First-principles data

Q: What does DD-RSH-CAM give for MgZnO2 (P4/nmm) (-3% biaxial strain in the (001) plane, other dimensions held)?
A: The computed min. direct gap is 6.659 eV.
In the lab, MgZnO2 (alloy, P63mc) shows a band gap of 4.5 eV (film).

Task: estimate the DD-r2SCANH result for Rb₂SICl₃Br₂ (Fmm2) (on the lattice of Cs2SICl3Br2).
Answer: computed min. direct gap 3.354 eV

Q: What does RS-DDH give for GeSiC2 (P-4m2) (+3% biaxial strain in the (001) plane)?
A: The computed min. direct gap is 2.533 eV.

Task: estimate the LC-ωPBE result for double perovskite strontium aluminum niobate (+1% biaxial strain in the (111) plane).
Answer: computed min. direct gap 10.01 eV